tetragonal Ca1 P2 Ru2 (I4/mmm, tetragonal), neutral Ru vacancy, 25-site supercell
functional: HSE06 hybrid DFT
density of states within about 0.4 eV of the Fermi energy: 0.246 states/eV per atom

Sr3Ag9In2 (C2/m), La substituting for Sr (18-fold site), 1 in 6
functional: rMS-RPBEl
density of states within about 0.4 eV of the Fermi energy: 0.437 states/eV per atom

rhombohedral Ba2 Bi1 O6 Ta1 (R$\bar{3}$, rhombohedral), Zr incorporated on the Ba sublattice, substituted fraction x = 1/6
functional: r2SCAN meta-GGA
calculated largest gap near E$_F$: 1.976 eV
calculated highest occupied to lowest unoccupied eigenvalue gap: 0.961 eV
measured: Ba2 Bi1 O6 Ta1 (R-3): band gap = 3.2 eV (film, 40 nm, optical absorption)

cubic Co7 Pt1 (Fm$\bar{3}$m, cubic), Cu incorporated on the Co sublattice (next to 12 Co), substituted fraction x = 1/28
functional: MS-PBEl
density of states within about 0.4 eV of the Fermi energy: 0.737 states/eV per atom
spin polarisation near the Fermi level: -58.79 %
total spin magnetic moment of the cell: 51.1 μ_B
largest on-site spin moment: 1.892 μ_B

orthorhombic Cr1 Mo1 Ni12 Pt2 (Cmmm, orthorhombic)
functional: SevenNet-l3i5 (machine-learned potential)
bulk modulus B$_0$: 215 GPa

monoclinic Ag2 Co3 Cu3 (Cm, monoclinic), neutral antisite Cu on the Co sublattice (next to 2 Ag, 4 Co and 6 Cu), 24-site supercell
functional: DFT (PBEsol)
density of states within about 0.4 eV of the Fermi energy: 0.981 states/eV per atom
spin polarisation near the Fermi level: -66.58 %
total spin magnetic moment of the cell: 13.2 μ_B
largest on-site spin moment: 1.691 μ_B

Ca2MnI6 (R-3)
functional: PBEsol+DMFT
largest lasting magnetic moment of any d shell in the paramagnetic regime: 4.874 μ_B
highest instantaneous on-site magnetic moment of the d electrons: 4.887 μ_B

hexagonal Ba1 Pd6 Sb4 (P$\bar{6}$m2, hexagonal), Sn incorporated on the Sb sublattice (9-fold site), substituted fraction x = 1/12
functional: r2SCAN+rVV10
density of states within about 0.4 eV of the Fermi energy: 0.458 states/eV per atom

Ba2SrSeO6 (Fm-3m), (110) surface, 5.9 Å film
functional: DFT (PBEsol)
VBM depth below vacuum: 4.31 eV

Nb2WMoC4 (P3m1), (11-20) surface, 7.4 Å film
functional: HISS
density of states within about 0.2 eV of the Fermi energy: 0.363 states/eV per atom

monoclinic Bi3 Ga1 S3 Te3 (Pm, monoclinic)
functional: r2SCAN50
calculated energy gap: 2.96 eV

tetragonal Cd1 La1 Mg5 Y1 (P4/mmm, tetragonal)
functional: r2SCAN meta-GGA
Debye temperature from elastic wave velocities: 305.6 K

HfPdGe (P31m), Ga substituting for Ge (next to 6 Hf and 3 Pd), 1 in 9
functional: PET-OMAD-S (machine-learned potential)
energy of substitution: 0.48 eV

cubic Mn2 Si1 W1 (Fm$\bar{3}$m, cubic), (110) surface, film 4.1 angstroms in thickness
functional: HISS
remark: doubtful
vacuum work function: 4.94 eV

tetragonal Co2 Ga2 Sr1 (I4/mmm, tetragonal), neutral Co vacancy, 25-site supercell
functional: HSE06 hybrid DFT
density of states within about 0.4 eV of the Fermi energy: 0.375 states/eV per atom

tetragonal palladium(II) sulfide, Na incorporated on the Pd sublattice (site 1 of 3), 12.5% Na-doped
functional: SCAN0
remark: doubtful: the moment doesn't fit the electron count, so bands are partly filled on this k-mesh
calculated highest occupied to lowest unoccupied eigenvalue gap: 0.000 eV
total spin magnetic moment of the cell: 0.740 μ_B
largest on-site spin moment: 0.139 μ_B